[PBEsol+U+V (U and V by linear response)] Os₂MgO₆ (P4₂/mnm), element: Os: largest magnetic moment on any atom calculated with PBEsol+U+V = 1.21 Bohr magnetons
[r²SCAN, with independent particles] C40 NbSi2 (P6222), gap: HSE06: absorber thickness for OD = 3 at λ = 193 nm = 29 nm, film refractive index at 193 nm = 2.15, extinction coefficient k of the film at 193 nm = 3.52
[derived from AMSET without the carriers' screening of phonons (r²SCAN's bands fitted to HSE06's, with spin-orbit coupling), and from the phonons' Boltzmann equation (r²SCAN+rVV10)] TlNbSe3 (P212121), temperature: 300: n-type zT_max at 600 K with κ_lat extrapolated from 300 K = 0.55
[r²SCAN+rVV10] Re₄TlRb₃Se₁₀ (R3): atomic volume = 29.5 Å³ per atom
[r²SCAN+U] CuLaO₃ (Cmce), NSP calculation: atomic volume = 13.9 Å³ per atom; vs expt.: CuLaO3 (P4/mmm): volume 11.59 Å³/atom (diffraction)
[DFT-r2SCAN] MnCo₂Ge (Fm-3m), (210) slab: surface formation energy = 2.22 J/m^2
[r²SCAN+rVV10] In₃CdAsSe₄ (C222₁): modulus of rigidity = 18 GPa, E = 47 GPa
[r²SCAN+rVV10] AuAgAs₂Te₂ (C2): total magnetic moment per atom = 0.00 Bohr magnetons per atom
[Boltzmann equation in r²SCAN] ZnAg₂SiTe₄ (I-4), temperature: 300: orientation-averaged phonon thermal conductivity at 300 K from r²SCAN Boltzmann transport calculations = 1.26 W/m·K, smallest eigenvalue of the κL tensor at 300 K (r2SCAN-BTE) = 1.20 W/m·K, r2SCAN Boltzmann-transport lattice thermal conductivity anisotropy (highest/lowest direction) at 300 K = 1.08, r2SCAN Boltzmann-equation mean phonon linewidth relative to frequency at 300 K = 3.80 %, fractional contribution of intermode tunnelling to κph at T = 300 K from the phonon Boltzmann equation in r2SCAN = 7.00 %
[r²SCAN+rVV10] KICl2 (Pnma): calculated Eg = 2.53 eV
[DFT-r2SCAN] V₃BN (Pnma): spread of the SC gap Δ(k) over the FS (r2SCAN, incl. any SOC correction) = 50 %, defect-free London length λL calculated with r2SCAN, including the spin-orbit correction if any = 72 nm, ξ_clean (r²SCAN, incl. spin-orbit coupling correction, if any) = 191 nm, λ × mean-squared phonon energy from r2SCAN (SOC correction included, if any) = 791 meV², ω_log = 34.5 meV
[r²SCAN+rVV10] MgTe₉ (C2): modulus of rigidity = 15 GPa, E = 38 GPa